Computed values

Crystal, Space group, Case, Theory, Result, measured
monoclinic Al6 As1 N5, Cm, -, PET-OMat-S (machine-learned potential), heat of formation -1.06 eV/atom, -
trigonal Hf1 N3 Ti1 V1, P3m1, -, MACE-MPA-0 (machine-learned potential), average volume per atom 10.0 Å^3/atom, -
TeSe, C2, -, revPBE+D3(BJ), heat of formation -0.01 eV/atom, -
tetragonal Pb1 S5 Sn4, I4/mmm, -, DFT-PBEsol, VRH shear modulus G 31.84 GPa; Hill-averaged Young's modulus 81.40 GPa; stiffness matrix element C11 103.9 GPa; stiffness matrix element C12 65.09 GPa; stiffness matrix element C13 15.42 GPa; stiffness matrix element C33 151.4 GPa, -
monoclinic Si4 Ti3 Zr1, Pm, -, r2SCAN+SOC, electronic density of states near the Fermi level (within about 0.2 eV) 0.277 states/eV per atom, -
trigonal Ge2 Te5 Y2, P-3m1, -3% isotropic strain within the (0001) plane, rev-vdW-DF2, E_strained − E_unstrained 14.16 meV/atom; avg. in-plane stress (+ = tension) -2.559 GPa, -
rhombohedral Cl6 Cs2 Li1 Lu1, R-3m, -, MACE-MPA-0 (machine-learned potential), heat of formation -2.25 eV/atom, -
tetragonal Co1 Mn1 Ni3 Pd3, P-4m2, +1% isotropic strain within the (001) plane, DFT-PBE, electronic density of states near the Fermi level (within about 0.2 eV) 0.994 states/eV per atom; degree of spin polarisation around EF -68.03 %; largest on-site spin moment 3.509 μ_B, -
hexagonal Al1 Ga1 N1 P1, P-6m2, -, PET-OMAD-S (machine-learned potential), stiffness matrix element C11 113.3 GPa; stiffness matrix element C12 165.0 GPa; stiffness matrix element C13 71.95 GPa; stiffness matrix element C33 189.0 GPa; stiffness matrix element C44 54.18 GPa, -
cubic Bi1 Mn1 O6 Sr2, Fm-3m, -, AM05, net magnetization 0.34 μB/atom, -
wurtzite GaAs, P63mc, uniaxial [11-20] strain of -1.5%, revPBE, average volume per atom 24.7 Å^3/atom, unstrained GaAs (F-43m): volume = 22.59 Å³/atom (diffraction)
rhombohedral In5 P1 Sb4, R3m, uniaxial [0001] strain of -0.75%, DFT-PBE, average transverse strain 0.172 %, -